NaB3O5 (P21/c): calculated and measured properties

Formation energy
- calculated, PBE: -2.389 eV/atom
- calculated, PBE0: -2.49 eV/atom
- calculated, LAK: -2.529 eV/atom
- calculated, r2SCAN: -2.554 eV/atom
- calculated, HSE06: -2.493 eV/atom
- calculated, r2SCAN+D3: -2.565 eV/atom
- calculated, SCAN: -2.581 eV/atom
- calculated, LDA: -2.664 eV/atom
- calculated, rVV10: -2.486 eV/atom
- calculated, PET-MAD (a learned potential that was trained on r2SCAN), at its own relaxed structure and not DFT's: -2.568 eV/atom
- calculated, PET-OMat (a learned potential that was trained on PBE), at its own relaxed structure and not DFT's: -2.396 eV/atom
- calculated, MS2: -2.43 eV/atom
- calculated, RPBE: -2.275 eV/atom
- calculated, PBEsol: -2.443 eV/atom
- experiment: -2299.1 kJ/mol, or -2.6476 eV/atom (formation enthalpy, monoclinic, 298 K)

Volume
- calculated, r2SCAN+rVV10: 10.82 Å³/atom
- calculated, PBE0: 11.26 Å³/atom
- calculated, optB88-vdW: 11.08 Å³/atom
- calculated, rVV10: 11.16 Å³/atom
- calculated, BEEF-vdW: 11.51 Å³/atom
- calculated, HSE06: 11.13 Å³/atom
- calculated, r2SCAN: 11.01 Å³/atom
- calculated, LDA: 10.61 Å³/atom
- calculated, PBE: 11.61 Å³/atom
- calculated, PET-OMat (a learned potential that was trained on PBE), at its own relaxed structure and not DFT's: 11.58 Å³/atom
- calculated, PBEsol: 11.22 Å³/atom
- calculated, B3LYP: 11.48 Å³/atom
- calculated, HSE06+D3: 10.9 Å³/atom
- calculated, RPBE: 12.17 Å³/atom
- experiment: 11.12 Å³/atom (diffraction)